- Sn5SSeTe3 (I4mm, No. 107): LDA formation enthalpy -0.4 eV atom⁻¹
- ordered Sc0.5In0.5N (P4/mmm, No. 123): WC computed band gap 0.6 eV
- HfTiNO (R3m, No. 160): PBEsol length of lattice vector a 3.105 Å, lattice constant c 15.13 Å, mass per unit volume 10.11 g/cm3, mean NN distance 2.146 Å
- Au3Cu4 (Imm2): EAM (force field) (remark: doubtful: it relaxed to a cell whose proportions differ from the given one's by over 8%) mean atomic volume 14 Å3/atom
- PtNi3SiGe3 (Pm, No. 6), +1.6% (001) biaxial strain, out-of-plane dimension fixed: PBEsol density of electronic states g(E) within roughly 0.2 eV on either side of the Fermi level 0.317 states/eV per atom, strain energy E_s 7.780 meV/atom, mean in-plane stress σ_∥ (positive = tensile) 5.657 GPa
- AgGeAs (P42/mmc): PET-OMAD-S (machine-learned potential) elastic stiffness coefficient c44 3.93 GPa
- tin monoxide (Cmc21, No. 36), under an applied pressure of 2 GPa: PBE+D3(BJ) length of lattice vector a 4.595 Å, b 4.965 Å, lattice constant c 11.55 Å, mass per unit volume 6.789 g/cm3, mean NN distance 2.162 Å, shortest Sn–neighbor distance in the first coordination shell 2.162 Å [measured: SnO (Cmc21): a = 5, b = 5.72, c = 11.12 Å (diffraction, on the paper's own axes); SnO (tP4, P4/nmm) at ambient pressure: density = 6.45 g/cm³]
- strontium calcium ruthenium oxide (SrCaRu2O6) (Amm2, No. 38), +1.6% uniaxial deformation along [001]: PBEsol strain energy E_s 1.248 meV/atom, σ (uniaxial, tension positive) 2.544 GPa
- TiWSiGe (Pmm2, No. 25): LDA+SOC computed band gap 0.0 eV
- niobium vanadium oxide (NbVO5) (Cm, No. 8): WC mean atomic volume 13 Å3/atom
- Co2Si (Pnma): PBEsol magnetization M 0.1 Bohr magnetons per atom
- ordered Cd0.375Zn0.625 (Pmm2, No. 25), under an applied pressure of 12 GPa: PBEsol distance from cadmium to the furthest atom in its first coordination sphere 2.829 Å, ΔV/V_0 -11.13 %
- SnHfSi2O8 (Imm2, No. 44): PBEsol mean atomic volume 10 Å3/atom
- cesium barium vanadium oxide (CsBaVO3) (Cmce, No. 64): PBE+U mean atomic volume 20 Å3/atom
- Zn3Ge3P4I4 (Imm2): vdW-DF computed band gap 0.0 eV
- chromium tantalum carbide (CrTaC2) (R-3m, No. 166), magnetic moments reversed on every other (10-11) plane: PBE magnetization M 0.0 Bohr magnetons per atom
- RuNi3Ge2Si2 (Pm, No. 6): optB88-vdW density of electronic states g(E) within roughly 0.2 eV on either side of the Fermi level 0.248 states/eV per atom
- BaTiO3 (Amm2): PBEsol (remark: without LO-TO splitting) highest Γ-point phonon frequency 513 1/cm [measured: highest zone-centre phonon = 532 cm⁻¹ (Raman scattering)]
- rock-salt TiC (Fm-3m): PBEsol density of electronic states g(E) within roughly 0.2 eV on either side of the Fermi level 0.152 states/eV per atom
- wurtzite SiGe (P63mc), +3% biaxial strain in the (0001) plane: HSE06 computed band gap 0.5 eV [measured: Si0.5Ge0.5 (alloy, amorphous): optical gap = 1.45 eV (film, hydrogenated a-Si,Ge:H, about 50 at.% Ge, glow discharge, Tauc plot)]
- SnSiGe2 (I-42d): PBE harmonic average of the effective mass of holes over crystal directions 0.071 m0
- Co3PtSi4 (R3), +2.4% shear strain between [0001] and [1-100]: GFN1-xTB (tight binding) strain energy E_s 1.354 meV/atom, shearing stress 1.402 GPa
- ZrTiSi2 (Pmn21), -1% biaxial strain in the (001) plane: PBE length of lattice vector a 3.690 Å, b 6.705 Å, lattice constant c 5.210 Å, mass per unit volume 5.031 g/cm3, mean NN distance 2.533 Å, shortest Si–neighbor distance in the first coordination shell 2.428 Å
- Hf3Zr2C4N (Cm), -3% biaxial strain in the (100) plane: PBEsol density of electronic states g(E) within roughly 0.2 eV on either side of the Fermi level 0.166 states/eV per atom, mean in-plane stress σ_∥ (positive = tensile) -19.03 GPa
- Cu2Ag5In3 intermetallic (Pm, No. 6), (001) biaxial strain, ε = -1.5%: r2SCAN density of electronic states g(E) within roughly 0.2 eV on either side of the Fermi level 0.318 states/eV per atom
- tungsten triselenide (P4/ncc, No. 130): GFN1-xTB (tight binding) (remark: doubtful: it relaxed to a cell whose proportions differ from the given one's by over 8%; without LO-TO splitting) highest Γ-point phonon frequency 386 1/cm
- MnP-type iron monophosphide (Pnma, No. 62): LDA mean atomic volume 11 Å3/atom [measured: volume = 11.80 Å³/atom (diffraction)]
- NaAgH2S2 (Pccm, No. 49): mBJ electron effective mass 0.49 m0
- barium titanium germanide (BaTiGe) (P4/nmm, No. 129): PBE mean atomic volume 32 Å3/atom
- lanthanum ruthenium silicide (LaRu3Si2) (P6/mmm, No. 191): PBEsol formation enthalpy -0.6 eV atom⁻¹
- lacunar spinel V4AlS8 (F-43m, No. 216): PBE mean atomic volume 18 Å3/atom
- lanthanum yttrium lutetium oxide (LaYLu2O6) (Pm, No. 6), +1% uniaxial deformation along [100]: r2SCAN (remark: doubtful: the result may have an error that comes from the set-up or the analysis) distance from lutetium to the furthest atom in its first coordination sphere 2.558 Å